DFT results

CoNi [Pm-3m] by DFT-PBEsol → density of states within about 0.2 eV of the Fermi energy 1.786 states/eV per atom, Fermi-surface average of v<sub>F</sub> 2.193 10⁵ m/s, spin polarisation in the vicinity of the Fermi level -79.67 %, highest spin magnetic moment among all atomic sites 1.656 μB, total energy with respect to the P2/m structure 168.7 meV atom⁻¹ [expt.: CoNi (alloy, Fm-3m): ordered moment = 1.8 μB (for Co, neutron diffuse scattering)]
FePd<sub>6</sub>Au [P4/mmm] by DFT-PBE → density of states within about 0.2 eV of the Fermi energy 0.940 states/eV per atom, spin polarisation in the vicinity of the Fermi level -38.43 %, highest spin magnetic moment among all atomic sites 3.373 μB
Ta2WCN2 [Amm2] by WC → density of states within about 0.2 eV of the Fermi energy 0.144 states/eV per atom
CrB-type nickel monoboride by r²SCAN+rVV10 → density of states within about 0.2 eV of the Fermi energy 0.262 states/eV per atom, Fermi-surface average of v<sub>F</sub> 5.138 10⁵ m/s
niobium (Nb) [Im-3m] by DFT-r2SCAN → density of states within about 0.2 eV of the Fermi energy 1.454 states/eV per atom, Fermi-surface average of v<sub>F</sub> 5.818 10⁵ m/s
titanium carbide (TiC) [P6<sub>3</sub>/mmc] by DFT-PBEsol → density of states within about 0.2 eV of the Fermi energy 0.123 states/eV per atom
WReS<sub>4</sub> [P-6m2] by rSCAN → density of states within about 0.2 eV of the Fermi energy 0.382 states/eV per atom, spin polarisation in the vicinity of the Fermi level 70.84 %, highest spin magnetic moment among all atomic sites 0.712 μB
W7Mo [P-4m2] by DFT-PBEsol → density of states within about 0.2 eV of the Fermi energy 0.397 states/eV per atom
AuLiSe [P4/mmm] by WC → density of states within about 0.2 eV of the Fermi energy 0.309 states/eV per atom, Fermi-surface average of v<sub>F</sub> 6.470 10⁵ m/s
SrCuSb [P6<sub>3</sub>/mmc], uniaxially strained by +2% along [0001] by DFT-PBEsol (remark: doubtful) → density of states within about 0.2 eV of the Fermi energy 0.115 states/eV per atom
Li<sub>2</sub>NiAlO<sub>4</sub> [C2/m], (001) plane strained biaxially by +0.75% by DFT-PBEsol → density of states within about 0.2 eV of the Fermi energy 0.232 states/eV per atom, spin polarisation in the vicinity of the Fermi level 99.84 %, highest spin magnetic moment among all atomic sites 0.736 μB, energy relative to the unstrained structure 0.613 meV atom⁻¹, half-trace of the in-plane stress tensor (compression negative) 1.936 GPa
tantalum dioxide (TaO<sub>2</sub>) [P4<sub>2</sub>/mnm], at the lattice parameters of HfO<sub>2</sub> by LAK → density of states within about 0.2 eV of the Fermi energy 0.668 states/eV per atom